Formula, Space group, Functional, Remark, Bulk modulus [GPa], expt.
V6AlSiC4, P-6m2, PET-MAD-S 1.6 (machine-learned potential), -, 196, -
wurtzite SiGe, P63mc, DFT (PBE), -, 74, -
GePdNi2Si4, Pm, PET-OMat-S (machine-learned potential), -, 127, -
CaF2-type CoSi₂, -, DFT (PBEsol), -, 189, "CoSi2 (Fm-3m): bulk modulus 158 GPa (298 K, 660 A film on Si(100), from fitted C11 and C12, Brillouin scattering)"
Ga2AlP3, P3m1, GFN1-xTB (tight binding), -, 69, -
TaWRu2, Pmmm, PET-OMat-S (machine-learned potential), -, 265, -
MnFeNi₆, P4/mmm, MACE-MPA-0 (machine-learned potential), -, 197, -
Sn₂GeSiO₈, Cmm2, MACE-MPA-0 (machine-learned potential), -, 200, -
Ir₄InAlB₄, C2/m, PET-MAD-S 1.6 (machine-learned potential), doubtful: it relaxed to a cell whose proportions differ from the given one's by over 8%, 187, -
Pt₄Ni₂Ge₃, Amm2, PET-OMat-S (machine-learned potential), -, 168, -
MnPtAs, F-43m, DFT (PBEsol), -, 141, -
Fe₃GaC, Pm-3m, DFT (r2SCAN), doubtful, 177, -
InGaSe₂, R3m, PBE+D3(BJ), -, 29, -
α-quartz GeO₂, P3₂21, DFT (LDA), -, 47, "bulk modulus 42 GPa (single crystal, from measured single-crystal elastic constants)"
Nb₂WGe₆, C222, PET-MAD-S 1.6 (machine-learned potential), -, 145, -
Co₃Ni₄Fe, P2/m, SevenNet-0 (machine-learned potential), -, 171, -